Calculated properties

1. Mo2Ni3Au3 (Pmmn): MACE-MPA-0 (machine-learned potential) (remark: without LO-TO splitting) highest Γ-point phonon frequency 226 cm⁻¹
2. Ni₅Co₂Fe₅ (#12): EAM (force field) (remark: without LO-TO splitting) highest Γ-point phonon frequency 305 cm⁻¹
3. Ni₆IrFe (#123): DFT-LDA (remark: without LO-TO splitting) highest Γ-point phonon frequency 281 cm⁻¹
4. SrLi₂GeS₃Se (#8): PET-OMat-S (machine-learned potential) (remark: without LO-TO splitting) highest Γ-point phonon frequency 376 cm⁻¹
5. ZrPbN₂ (#166): vdW-DF3-opt2 (remark: without LO-TO splitting) highest Γ-point phonon frequency 541 cm⁻¹
6. ZnNiLa₂O₆ (#12): PET-OMat-S (machine-learned potential) (remark: without LO-TO splitting) highest Γ-point phonon frequency 568 cm⁻¹
7. orthopyroxene magnesium metagermanate, (001) biaxial strain, ε = -2.25%: CAM-B3LYP (remark: without LO-TO splitting) highest Γ-point phonon frequency 953 cm⁻¹; vs observed: unstrained MgGeO3 (Pbca): highest zone-centre phonon 903 cm⁻¹ (powder, micro-Raman spectroscopy)
8. ZrU₂ (#191): DFT (PBEsol) (remark: without LO-TO splitting) highest Γ-point phonon frequency 183 cm⁻¹
9. AlB₄N₃P₂ (#160): PET-MAD-S 1.6 (machine-learned potential) (remark: without LO-TO splitting) highest Γ-point phonon frequency 1130 cm⁻¹
10. ordered Mo₀.₇₅W₀.₂₅Te₂ (#44): rev-vdW-DF2 (remark: without LO-TO splitting) highest Γ-point phonon frequency 278 cm⁻¹
11. RuTiSc (#189): PET-OMat-S (machine-learned potential) (remark: without LO-TO splitting) highest Γ-point phonon frequency 277 cm⁻¹
12. AlGa₃BSb₅ (#160): DFT (PBEsol) (remark: without LO-TO splitting) highest Γ-point phonon frequency 536 cm⁻¹
13. ordered AlSe₀.₅S₀.₅ (#187): PET-OMAD-S+D3(BJ) (machine-learned potential) (remark: without LO-TO splitting) highest Γ-point phonon frequency 469 cm⁻¹
14. Na2PdCl6 (R-3): PET-MAD-S 1.6+D3(BJ) (machine-learned potential) (remark: without LO-TO splitting) highest Γ-point phonon frequency 339 cm⁻¹
15. Ni₅Co (#65): SevenNet-l3i5 (machine-learned potential) (remark: without LO-TO splitting) highest Γ-point phonon frequency 308 cm⁻¹
16. GaCo₃Ti₂ (#166): MACE-MPA-0 (machine-learned potential) (remark: without LO-TO splitting) highest Γ-point phonon frequency 386 cm⁻¹